DFT-r2SCAN predicts that Na10SnW3S16 (I-4, no. 82) has an average volume per atom of 25.0 Å³ per atom.
DFT-r2SCAN gives CaSn2Bi2 (R-3m, no. 166) an average volume per atom of 32.6 Å³ per atom.
r2SCAN+rVV10 predicts that ordered Cd1.5Zn3.5Cl8 (Pm, no. 6) has an average volume per atom of 24.2 Å³ per atom.
DFT-PBEsol gives LiAsO3 (C2/m) an average volume per atom of 14.3 Å³ per atom. Measurements on LiAsO3 (R-3) find a volume of 9.48 Å³/atom (diffraction).
DFT-PBEsol predicts that defect pyrochlore TlTaO3 has an average volume per atom of 15.0 Å³ per atom.
DFT-r2SCAN predicts that ThCr2Si2 (I4/mmm, no. 139) has an average volume per atom of 17.9 Å³ per atom.
r2SCAN+rVV10 gives GdCu8Cd3GaGe3Te4Se12 (Pm, no. 6) an average volume per atom of 24.1 Å³ per atom.
DFT-HSE06 predicts that double perovskite Ba2ScTaO6 (Fm-3m) has an average volume per atom of 13.9 Å³ per atom.